First-principles data

As measured, InAs (wurtzite, P63mc) has a band gap of 0.48 eV (nanostructure, 10 K, polarized photocurrent spectroscopy).
Task: estimate the rSCAN result for wurtzite InAs in P63mc (remark: doubtful: the gap is so narrow that the bands may be crossed or inverted).
Answer: theoretical band-gap energy 0.14 eV

Q: What does GGA-PBE give for NaC8 in Fddd, No. 70?
A: The ΔHf is -0.10 eV per atom.

Task: estimate the PET-OMat-S (machine-learned potential) result for Co3Pt2Cu3 in P4mm, No. 99.
Answer: ΔHf -0.06 eV per atom

Q: What does GGA-PBEsol give for InSrH3 in Pm-3m, No. 221 (on the lattice of LiSrH3) (remark: without LO-TO splitting)?
A: The highest optical phonon frequency at Γ is 1430 cm-1.

Q: What does GGA-PBEsol give for GeSi3O8 in Immm, No. 71 (-1.5% biaxial strain in the (001) plane)?
A: The volume is 8.0 Å^3/atom.

Task: estimate the DFT-LDA result for Cs2PbSnI6 in Pmc21, No. 26 (+1.5% biaxial strain in the (001) plane, other dimensions held).
Answer: mean nearest-neighbour distance 3.248 Å, minimum first-shell distance around Pb 3.062 Å and distance from Pb to its farthest first-shell neighbor 3.328 Å

Q: What does PET-MAD-S 1.6 (machine-learned potential) give for Sr2AlTaO6 (strontium aluminum tantalate) in P4/mmm, No. 123 (+1% biaxial strain in the (001) plane)?
A: The volume is 12.1 Å^3/atom.

Task: estimate the GGA-PBE result for CaMoO3 in Cmcm (-3% biaxial strain in the (001) plane).
Answer: mean density of states in a window of roughly ±0.2 eV centred on EF 0.412 states/eV per atom